crystal	space group	theory	result	experimental value
VHf2N3	C2/m	r2SCAN meta-GGA	density 11.31 g/cm^3; cohesive energy 7.00 eV atom⁻¹; N(EF) 0.12 per eV per atom	-
UON	Pnma	r2SCAN meta-GGA	net magnetization 0.33 μB/atom	-
TlThF5	C2/m	r2SCAN meta-GGA	mean atomic volume 16.9 Å³/atom	-
MgBe4CdAs4	R3m	HSE06 hybrid DFT	net magnetization 0.00 μB/atom	-
Mn2Sr3Sb2Te2	P-3m1	HSE06 hybrid DFT	calculated Eg^dir 1.97 eV	-
rhombohedral Cr2S3	R-3	DFT (PBE)	maximum magnetic moment on an individual atom 2.45 μ_B; magnetisation μ0M 0.00 T; energy of the lowest non-ferromagnetic order relative to the ferromagnetic state -72 meV per magnetic atom	ordered moment 1.82 μB (β, for Cr, 4.2 K, Cr III site)
Li3PO4	I-42m	r²SCAN0	mean atomic volume 9.4 Å³/atom	Li3PO4 (Pnma): volume 9.83 Å³/atom (diffraction)
AgSnSe2	R-3m	r2SCAN meta-GGA	modulus of elasticity in shear 28 GPa; elastic modulus 73 GPa	-